{"formula": "CdZnSe2", "sg": "P-4m2", "xc": "hybrid DFT (HSE06)", "computed minimum direct band gap [eV]": 1.77, "ρ_calc [g/cm^3]": 5.37, "E_compound − E_competing phases [meV atom⁻¹]": 14, "lab value": "CdZnSe2 (alloy, F-43m): band gap = 2.1 eV (experimental value quoted from Adachi's 2009 compilation)"}
{"formula": "rhombohedral Al1 As1 Ga1 P1", "sg": "R3m", "xc": "hybrid DFT (HSE06)", "computed minimum direct band gap [eV]": 2.07, "bandgap calculated with spin–orbit coupling (SOC) [eV]": 1.98, "ρ_calc [g/cm^3]": 3.88, "E_compound − E_competing phases [meV atom⁻¹]": 34}
{"formula": "Ca2Si5N8", "sg": "Cc", "xc": "hybrid DFT (HSE06)", "computed minimum direct band gap [eV]": 4.88}
{"formula": "wurtzite-stannite Cu2HgGeS4", "sg": "Pmn21", "xc": "hybrid DFT (HSE06)", "computed minimum direct band gap [eV]": 1.19, "bandgap calculated with spin–orbit coupling (SOC) [eV]": 1.18, "lab value": "band gap = 1.6 eV (high-temperature orthorhombic)"}